First-principles data

With TM, we obtain for a (100)-oriented TaNa₂CsS₄ surface (space group I-42m, tetragonal) (14.4 Å thick) a calculated energy band gap of 2.5 eV.
With WC, we obtain for WTaN (space group P4/nmm, tetragonal) a calculated energy band gap of 0.0 eV.
Calculations on Ir₂HfSc (space group Immm, orthorhombic) with LDA yield a calculated energy band gap of 0.0 eV.
Calculations on the (11-20) surface of KLiTlSb (space group R3m) (9.4 Å film) with rSCAN yield a calculated energy band gap of 0.6 eV.
Calculations on the (110) surface of RhCo4Ga5 (space group P4/mmm) (8.2 Å film) with LDA yield a calculated energy band gap of 0.0 eV.
Calculations on AuPtBaAsSb (space group P4/nmm, tetragonal) with MS0 yield a calculated energy band gap of 0.0 eV.
Calculations on the (010) surface of Ir5RhAl6 (space group Cmmm) (12.7 Å film) with HISS yield a calculated energy band gap of 0.0 eV.
Calculations on LaSi (space group Cmcm, orthorhombic) with HSE06 yield a calculated energy band gap of 0.0 eV. Measurements on LaSi (Pnma) find a band gap of 0 eV (a metal, no gap).